Formula & Symmetry & System & measured & Theory & Computed min. direct gap [eV] \\
\hline
wurtzite AlAs & P63mc & - & AlAs (phase not stated): smallest direct gap 3.1 eV (2 K) & GW (G₀W₀@PBE) & 2.492 \\
HfZrSiGeO$_8$ & I$\bar{4}$ & [110]–[001] shear strain: +1.12% & - & PBE & 4.194 \\
KTaO3 & Pm-3m & - & smallest direct gap 4.15 eV (295 K, spectroscopic ellipsometry) & HSE06@PBE & 4.518 \\
CuAu-ordered GaP$_{0.5}$As$_{0.5}$ & - & - & GaP0.5As0.5 (alloy, F-43m): smallest direct gap 2.04 eV (polycrystal, 1e+17 carriers per cm³, 300 K, electroreflectance) & HSE06 & 2.014 \\